| formula | space group | case | theory | result | expt. |
|---|---|---|---|---|---|
| HgIn2S4 | I-4, tetragonal | - | DFT (PBEsol) | calculated minimum direct band gap 1.069 eV | HgIn2S4 (Fd-3m): smallest direct gap 1.75 eV (optical reflection) |
| tetragonal HfO2 | - | at 2 GPa | DFT (PBEsol) | calculated minimum direct band gap 4.643 eV | HfO2 (phase not stated) at ambient pressure: smallest direct gap 5.9 eV |
| HgTe | Fm-3m, cubic | cell parameters taken from SrTe | DFT (LDA) | electronic DOS in a window of about ±0.2 eV centered on the Fermi energy 0.828 states/eV per atom; average band velocity magnitude at EF 5.980 10⁵ m/s; elastic modulus C11 0.01 GPa; elastic modulus C12 11.16 GPa; elastic modulus C44 12.81 GPa | - |
| O'3-NaNiO2 | - | - | PBE+U | magnetic moment 0.25 μB per atom | - |